Calculated properties

When CrB4 (No. 71) (biaxially strained by +3% in the (010) plane) is calculated with optB86b-vdW, the density of states within about 0.2 eV of the Fermi level is 0.123 states/eV per atom. When Ag2PdO2 (Immm) (+2.4% biaxial strain in the (001) plane) is calculated with GGA-PBE, the longest distance from Pd to its first shell of neighbours is 2.070 Å and the strain normal to the (001) plane is -2.996 %. We ran MACE-MPA-0 (machine-learned potential) on Ga4Al3N4P3 (No. 8) and found that its energy of formation is -0.57 eV/atom. When WMo3Te8 (No. 187) (-1% uniaxial strain parallel to [11-20]) is calculated with DFT-LDA, the calculated smallest direct gap is 1.024 eV. We ran PET-OMAD-S (machine-learned potential) on Ir3Pt (No. 65) (+0.8% uniaxial strain parallel to [100]) and found that its volume is 14.3 Å³/atom. When enargite Cu3AsS4 (+1.6% biaxial (001) strain at constant perpendicular cell length) is calculated with PBEsol0, the calculated smallest direct gap is 1.591 eV. Experiment gives unstrained Cu3AsS4 (Pmn21) a smallest direct gap of 1.44 eV (optical and photocurrent spectra). We ran SevenNet-0 (machine-learned potential) on HfZr2N3 (No. 164) (biaxially strained by +1% in the (0001) plane) and found that its energy relative to the unstrained cell is 2.415 meV/atom and its mean in-plane stress, positive in tension is 3.166 GPa. When RbZrFeAs2 (No. 119) (magnetic moments reversed on every other (001) plane) is calculated with DFT-LDA (remark: doubtful: it includes the strain energy of another functional's geometry), the energy relative to the ferromagnetic start is -10.48 meV per Fe atom. We ran GGA-PBE on Ir2Pt2GeSi3 (No. 6) (biaxially strained by +1% in the (001) plane) and found that its volume is 15.5 Å³/atom. We ran GGA-PBE on TaC (F-43m) (+6.75% shear strain between [001] and [110]) and found that its lowest optical phonon at the zone centre (negative if imaginary) is 614.7 cm⁻¹. We ran GGA-PBEsol on a 2D slab of SnO2 (uniaxial strain of -1% in the sheet plane, transverse to the shortest primitive vector) and found that its mean distance to the nearest neighbour is 2.083 Å, its height between the outermost atoms is 2.018 Å, its shortest distance from Sn to its first shell of neighbours is 2.083 Å, its longest distance from Sn to its first shell of neighbours is 2.097 Å and its transverse strain in the plane is 0.293 %. We ran GGA-PBE on Si2GeO6 (No. 5) (+0.75% uniaxial strain parallel to [100]) (remark: doubtful) and found that its hole mass (harmonic mean over directions) is 3.550 m_e. When berlinite AlPO4 (P3221) (at 10 GPa) is calculated with GGA-PBE, the change in volume is -19.04 %. We ran GGA-PBEsol on HfNbTi2Si4 (Pmmm) and found that its lattice constant a is 3.625 Å, its lattice constant b is 4.420 Å, its lattice constant c is 7.588 Å, its density is 6.549 g/cm³, its mean distance to the nearest neighbour is 2.611 Å and its shortest distance from Hf to its first shell of neighbours is 2.676 Å. We ran r2SCAN+D3(BJ) on AgAlOSe (No. 25) and found that its density of states within about 0.2 eV of the Fermi level is 0.124 states/eV per atom. When ZnO (F-43m) is calculated with PW91, the shear modulus (Hill average) is 41.43 GPa, the Young's modulus (Hill average) is 112.2 GPa and the energy relative to the wurtzite structure is 6.85 meV/atom. As measured, ZnO (P63mc) has a shear modulus of 47 GPa and a Young's modulus of 127 GPa. When Gd2Rh12Sb7 (No. 147) is calculated with PBE+U, the net moment is 0.69 μB/atom. When a 2D slab of CrSBr is calculated with r2SCAN meta-GGA, the net moment is 1.00 μB/atom. We ran GGA-PBEsol on LaYAl2O6 (No. 155) (remark: without LO-TO splitting) and found that its top optical phonon is 755 cm-1. When BaSr2Ti3O9 (P-3m1) (+1% biaxial strain in the (0001) plane, other dimensions held) is calculated with mBJ, the hole mass (harmonic mean over directions) is 1.389 m_e. When LiSbO2 (P4mm) is calculated with MACE-MPA-0+D3(BJ) (machine-learned potential) (remark: doubtful: it relaxed to a cell whose proportions differ from the given one's by over 8%), the energy of formation is -1.73 eV/atom. We ran GGA-PBEsol on FeNiB2 (I-4m2) (remark: doubtful: it includes the strain energy of another functional's geometry) and found that its energy of formation is -0.37 eV/atom. When InGa2AlSe4 (No. 156) (biaxially strained by -1% in the (0001) plane) is calculated with DFT-LDA (remark: doubtful), the mean electron mass is 0.44 m_e. When Cu3Ge (No. 187) (biaxially strained by +0.75% in the (0001) plane) is calculated with GGA-PBEsol, the density of states within about 0.2 eV of the Fermi level is 0.287 states/eV per atom, the mean Fermi velocity is 9.793 10⁵ m/s and the mean in-plane stress, positive in tension is 1.501 GPa. We ran rigid-ion Morse (force field) on MgZnGeO4 (No. 74) (-1% uniaxial strain parallel to [100]) and found that its volume is 10.3 Å³/atom. We ran PBE+D3(BJ) on NaCl-type HgTe and found that its density of states within about 0.4 eV of the Fermi level is 0.488 states/eV per atom. When Hf3TiSe8 (No. 12) is calculated with PET-MAD-S 1.6 (machine-learned potential), the shear modulus (Hill average) is 40.66 GPa and the Young's modulus (Hill average) is 97.45 GPa. We ran GGA-PBE on TiN (P63/mmc) and found that its volume is 9.9 Å³/atom. Experimentally, TiN (Fm-3m) has a volume of 9.49 Å³/atom (diffraction). We ran PBE+D3(BJ) on a 2D slab of WMo2SnTe8 and found that its lattice constant a is 3.496 Å, its lattice constant b is 6.266 Å, its mean distance to the nearest neighbour is 2.773 Å, its height between the outermost atoms is 11.28 Å, its shortest distance from Sn to its first shell of neighbours is 2.876 Å and its longest distance from Sn to its first shell of neighbours is 3.496 Å. When Ni3SO6 (R3) is calculated with GGA-PBEsol (remark: not the ground state), the elastic constant C44 is 57.31 GPa, the largest spin moment on one atom is 1.562 μB, the Poisson's ratio (Hill average) is 0.311, the longitudinal speed of sound in a polycrystal is 6.925 km/s, the transverse speed of sound in a polycrystal is 3.628 km/s and the elastic Debye temperature is 580.7 K. When high tridymite (SiO2) (+1.6% uniaxial strain parallel to [0001]) is calculated with Vashishta (force field), the lowest optical phonon at the zone centre (negative if imaginary) is -149.3 cm⁻¹. When Si2As2O (No. 36) (biaxially strained by -2.25% in the (100) plane) is calculated with GGA-PBEsol, the calculated band gap is 0.87 eV.